First-principles data

| Compound | Symmetry | Method | Result | expt. |
|---|---|---|---|---|
| CeReFeB6 | Pmmm | r2SCAN | maximum magnetic moment on an individual atom 0.60 μ_B; magnetisation μ0M 0.00 T; abs(P(EF)) 0.0 %; lowest energy among non-FM spin configurations, referenced to FM -20 meV per magnetic atom | - |
| V₃Re₂Ru₂Al | R-3m, rhombohedral | r2SCAN | cell volume per atom 13.6 A^3/atom | - |
| Al(OH)F₂ | I4₁/amd, tetragonal | PBE | total magnetic moment per atom 0.00 Bohr magnetons per atom | - |
| KLaGeS₄ | P2₁, monoclinic | HSE06 | theoretical Eg^dir 3.51 eV | band gap 3.34 eV |
| LiBaInP₂ | P2/m, monoclinic | PBE | density 4.24 g/cm^3; crystal binding energy relative to isolated atoms 3.32 eV/atom | - |
| MnVO₃(PO₄) | P1, triclinic | r²SCAN+U | formation energy -2.18 eV/atom | - |
| CaMgNi₃Si | R3m, rhombohedral | PBE | density 5.09 g/cm^3; energy relative to competing phases 29 meV per atom; crystal binding energy relative to isolated atoms 4.12 eV/atom; electronic density of states at the Fermi level N(EF) 0.44 per eV per atom | - |
| Ba₂BiFeO₆ | R-3m, rhombohedral | r²SCAN+U | maximum magnetic moment on an individual atom 3.88 μ_B; magnetisation μ0M 0.00 T; abs(P(EF)) 0.0 %; lowest energy among non-FM spin configurations, referenced to FM -167 meV per magnetic atom | - |
| SrNi4RhSb3 | Amm2 | r2SCAN | cell volume per atom 18.3 A^3/atom | - |
| MnTcBr6 | P312 | r²SCAN+U+rVV10 | density 4.60 g/cm^3; energy relative to competing phases -15 meV per atom | - |
| SbP₆Cl₃ | P31m, trigonal | r²SCAN+rVV10 | density 2.76 g/cm^3; energy relative to competing phases 96 meV per atom; crystal binding energy relative to isolated atoms 3.14 eV/atom | - |
| CuCl₂ | P2₁/c, monoclinic | r²SCAN+rVV10 | energy lowering from the most stable collinear to a spiral spin structure 0.0 meV per magnetic atom; spin rotation per unit length along the spiral propagation direction 0 ° per nm; canting angle from collinear alignment of the spin spiral's closest spins that rotate relative to each other 0.00 °; proportion of the spin-twist energy penalty cancelled by competing interactions 55 % | - |
| Ag₃VO₄ | I-42d, tetragonal | r2SCAN | density 6.48 g/cm^3; energy relative to competing phases 76 meV per atom; crystal binding energy relative to isolated atoms 4.27 eV/atom | - |
| BC₂P | I-42d, tetragonal | AFQMC on cohesion (with the RPA's size correction) | auxiliary-field QMC cohesive energy E_coh 6.29 eV/atom; correlation share of E_coh 33 % | - |
| Cs2O | P4/nmm | PBE | formation energy -0.87 eV/atom | Cs2O (anti-CdCl2 type, R-3m): formation enthalpy -346 kJ/mol |
| Zr₃Cu₄Cd | P4/mmm, tetragonal | r2SCAN | total magnetic moment per atom 0.00 Bohr magnetons per atom | - |
| La₂SbO₂ | I4/mmm, tetragonal | r2SCAN | density 6.21 g/cm^3; crystal binding energy relative to isolated atoms 6.17 eV/atom; electronic density of states at the Fermi level N(EF) 0.17 per eV per atom | - |
| Rb₂Pb₂S₃ | C2/c, monoclinic | r²SCAN+rVV10 | cell volume per atom 31.9 A^3/atom | - |
| GaSCl | Pmn2₁, orthorhombic | PBE | theoretical Eg^dir 2.93 eV | - |
| K₅Co₂F₁₂ | P-1, triclinic | r²SCAN+U | formation energy -2.62 eV/atom | - |
| AgCrS₂ | R-3m, rhombohedral | PBE | total magnetic moment per atom 0.00 Bohr magnetons per atom | - |
| D022 VNi₃ | I4/mmm, tetragonal | r2SCAN | density 8.68 g/cm^3; energy relative to competing phases -48 meV per atom; crystal binding energy relative to isolated atoms 4.88 eV/atom; electronic density of states at the Fermi level N(EF) 0.55 per eV per atom | - |
| MnAs₂ | I2₁2₁2₁, orthorhombic | r2SCAN | total magnetic moment per atom 0.00 Bohr magnetons per atom | - |
| L21 LuAu₂In | - | r2SCAN | bulk modulus K 109 GPa | bulk modulus 112.5 GPa (powder) |